First-principles data

At the r2SCAN+rVV10 level, CaICl (space group C2/m) shows a hole mass (along b) of 0.51 m_e, a hole mass (along c) of 9.0 m_e and a hole mass (normal to the bc plane) of 43 m_e. At the r²SCAN level, K₃VO₂S₂ (space group P2₁/c) shows an energy above hull of 0.0 meV/atom, a cohesive energy of 4.28 eV/atom and a density of 2.31 g/cm³. According to r²SCAN, FeRh₆B₃ (space group Cm) has a magnetisation of 0.50 T and a spin polarisation at Fermi level of -28 %. Measurements on FeRh6B3 (alloy, P63mc) find a saturation moment per atom of 0.36 μB (magnetisation measurement). According to r²SCAN, ordered Sn₀.₅Ge₀.₅O₂ (space group I4₁md) has a shear modulus of 107 GPa, a Young's modulus of 277 GPa, a Poisson ratio of 0.29, a density of 6.60 g/cm³, a hydrostatic bulk modulus of 211 GPa and a universal anisotropy index of 2.0. According to r2SCAN+rVV10, K₂GeSeS₂ (space group C2/m) has a volume of 28 Å³ per atom. According to r2SCAN+rVV10 shifted to the HSE06 gap, CH₆O₈P₂Pu (space group P2₁/c) has an onset of direct absorption at 1 per μm of 3.36 eV, a calculated onset above band gap of 0.05 eV, an onset of direct absorption at 10 per μm of 4.54 eV, a direct absorption at 589 nm of 0.00 per μm and an efficiency of an ideal solar cell 0.5 μm thick by direct absorption of 1.9 %. According to r²SCAN, Fe4Ni2GeSi (space group P-4m2) has an interband ε2 (0.5 eV) of 11, an interband ε2 (0.75 eV) of 8.9, an interband ε2 (1 eV) of 21, an interband ε2 (1.25 eV) of 21, an interband ε2 (1.5 eV) of 18 and an interband ε2 (2 eV) of 19. According to r²SCAN, Hf₄CuGa₃ (space group Pmm2) has an elastic constant (C44) of 72.4 GPa, an elastic constant (C55) of 75.6 GPa and an elastic constant (C66) of 136 GPa. According to r²SCAN, La₆Ni₃Cu (space group P2₁/m) has a mean Bader basin volume (La) of 29.7 Å³, a mean Bader basin volume (Ni) of 24.5 Å³ and a mean Bader basin volume (Cu) of 27.0 Å³. At the r²SCAN level, Hf3Pt5 (space group P4/mmm) shows a mean interband ε2 from 800 to 2500 nm of 20. At the r²SCAN level, non-modulated tetragonal Ni₂FeGa shows a field gradient Vzz (Ni) of -0.75 ×10²¹ V/m², a field gradient's asymmetry (Ni) of 0.00, a quadrupole coupling size (Ni) of 2.92 MHz, a highest NQR line (Ni) of 1.46 MHz, a field gradient Vzz (Fe) of -0.87 ×10²¹ V/m² and a field gradient's asymmetry (Fe) of 0.00. At the r²SCAN level, Gd₂GeO₅ (space group C2/c) shows a bulk modulus of 75 GPa. According to r2SCAN+rVV10 shifted to the HSE06 gap, Cs2AcNpSe4 (space group P2/m) has a refractive index at 589 nm (perpendicular to the ab plane) of 2.21, a refractive index at 589 nm (along a) of 2.49 and a refractive index at 589 nm (along b) of 2.59. According to HSE06, Cs₂Cu₃TiF₁₂ (space group P2₁/c) has a calculated least direct gap of 4.95 eV. According to r²SCAN, MgHf₂Ti₃N₆ (space group C2/m) has a permittivity at 633 nm (ε1) of -5.4 and a permittivity at 633 nm (ε2) of 5.6. According to r2SCAN with spin–orbit coupling, SrZnSn(PO₄)₂ (space group P1̄) has a valence spin splitting of 0.00 meV, a valence spin splitting coefficient α of 0.00 eV Å, a conduction spin splitting of 0.00 meV and a conduction spin splitting coefficient α of 0.00 eV Å. At the r²SCAN level, CaMnCuC (space group P4/nmm) shows a nearest neighbours (Mn–C) of 2.00 Å, a nearest neighbours (Cu–Cu) of 2.41 Å and a nearest neighbours (Ca–C) of 2.86 Å. At the r²SCAN level, Mg₅RhCu₄ (space group P4/mmm) shows a permittivity at 633 nm (ε1) of -18 and a permittivity at 633 nm (ε2) of 14. According to r²SCAN, Ba2RhCuGa6 (space group R-3m) has a permittivity at 633 nm (ε1) of 2.9 and a permittivity at 633 nm (ε2) of 25. According to r2SCAN+rVV10, Rb₄CrSe₄ (space group P4₂/nmc) has a net moment of 0.2 μB per atom. At the r²SCAN level, Sc₂ZrPtO (space group P4/mmm) shows a volume of 16 Å³ per atom. At the r²SCAN level, HfFe₂SiC (space group Cmcm) shows a states at Fermi level with spin-orbit coupling of 0.34 per eV per atom and a cohesive energy with spin-orbit coupling of 5.90 eV/atom. According to r²SCAN, InSnF₄ (space group P1̄) has an electron mass (at 13° from [110]) of 0.83 m_e, an electron mass (at 4° from [011]) of 1.2 m_e and an electron mass (at 19° from [1−11]) of 3.7 m_e. At the r²SCAN level, Hf₆MnSn₂ (space group P6̄2m) shows a bulk modulus of 111 GPa.